## In5GaAs6 (P-4m2, no. 115), at 0.5 GPa
LDA results
volume: 26.2 Å³ per atom

## cubic rhenium trioxide, at 5 GPa
PET-OMat-S (machine-learned potential) results
volume: 13.3 Å³ per atom
measured: ReO3 (Pm-3m) at ambient pressure: volume = 13.02 Å³/atom (diffraction)

## lithium metasilicate (Li2SiO3) (Cmc21, no. 36), -2.4% biaxial strain parallel to (100)
PET-OMat-S (machine-learned potential) results
volume: 9.8 Å³ per atom
measured: unstrained Li2SiO3 (Cmc21): volume = 9.84 Å³/atom (diffraction)

## InBN2 (P3m1)
r²SCAN+rVV10 results
volume: 13.0 Å³ per atom

## RbLiS (P4/nmm, no. 129)
PBEsol results
volume: 22.8 Å³ per atom
measured: volume = 23.67 Å³/atom (diffraction)

## Sc2Ga3BN6 (Cm, no. 8)
PBE results
volume: 11.4 Å³ per atom

## InGaAsSb (Pmm2, no. 25), -3% biaxial strain parallel to (001)
PBEsol results
volume: 27.5 Å³ per atom

## Ba2HfTiO6 (Fm-3m, no. 225)
LDA results
remark: doubtful: the cells may differ in a second way, such as a distortion that only some of them made, so their differences needn't come from the stated change
volume: 13.1 Å³ per atom